1. CsLi2BAs2 (No. 139): r2SCAN+rVV10 average volume per atom 23.9 Å³/atom
2. LuCrSeS (R3m): r²SCAN average volume per atom 27.1 Å³/atom
3. KInBr2 (No. 123): r2SCAN+rVV10 average volume per atom 35.0 Å³/atom
4. SnI2Cl6 (No. 8): rev-vdW-DF2 average volume per atom 36.4 Å³/atom
5. Li2InSn2 (No. 139): r²SCAN average volume per atom 21.5 Å³/atom
6. CaSO4·2H2O (No. 15): r²SCAN average volume per atom 10.2 Å³/atom; vs experiment: volume 10.28 Å³/atom (diffraction)
7. Na2Sn2Ge2O7 (No. 150): r²SCAN average volume per atom 15.2 Å³/atom
8. KF3 (No. 127): r2SCAN+rVV10 average volume per atom 15.2 Å³/atom